Simulation summary

formula & symmetry & case & method & remark & result & measured \\
\hline
Hf$_{2}$TiCrN$_{4}$ & #25 & -1.6% equibiaxial strain in (100) & HSE06 & - & calculated energy band gap 0.00 eV & - \\
V$_{6}$Pb$_{2}$O & #164 & - & PBEsol & - & atomic volume 14.3 Å^3/atom & - \\
IrIn$_{6}$O$_{12}$ & #148 & uniaxially strained by +0.5% along [0001] & MACE-MPA-0+D3(BJ) (machine-learned potential) & - & strain energy 0.146 meV atom⁻¹; longitudinal stress in uniaxial tension (+) or compression (−) 0.743 GPa & - \\
V$_{5}$B$_{6}$ & #65 & - & r²SCAN & - & atomic volume 8.7 Å^3/atom & - \\
C10H6O6 & C2/c & - & r2SCAN+D3(BJ) & - & atomic volume 9.8 Å^3/atom & volume 10.47 Å³/atom (296 K, diffraction) \\
VRuCoPd & #47 & - & AM05 & - & atomic volume 12.5 Å^3/atom & - \\
HfZr$_{6}$In & #65 & P4/mmm atomic arrangement & PBEsol & doubtful: it relaxed to a cell whose proportions differ from the given one's by over 8% & atomic volume 21.9 Å^3/atom & - \\
mercuric telluride & #181 & - & PBEsol+D3(BJ) & - & density of electronic states g(E) within roughly 0.2 eV on either side of the Fermi level 0.032 states/eV per atom & - \\